When GeSi₅ (Imm2, #44) is calculated with r2SCAN, the unit-cell parameter a is 3.872 angstrom, the unit-cell edge length b is 11.61 angstrom, the lattice parameter c is 5.472 angstrom, the calculated density is 2.877 g/cc, the mean nearest-neighbour distance is 2.360 angstrom and the d_min(Ge–first shell) is 2.391 angstrom.
Experimentally, Ga4Mn (cubic PtHg4 type, Im-3m) at ambient pressure has a = 5.596 Å (300 K, powder X-ray diffraction). When Ga₄Mn (Im3̄m, #229) (external pressure of 8 GPa) is calculated with r2SCAN, the unit-cell parameter a is 5.434 angstrom, the calculated density is 6.910 g/cc, the mean nearest-neighbour distance is 2.353 angstrom, the d_min(Ga–first shell) is 2.353 angstrom, the first-shell Ga bond distance (max.) is 2.353 angstrom and the volume change is -7.239 %.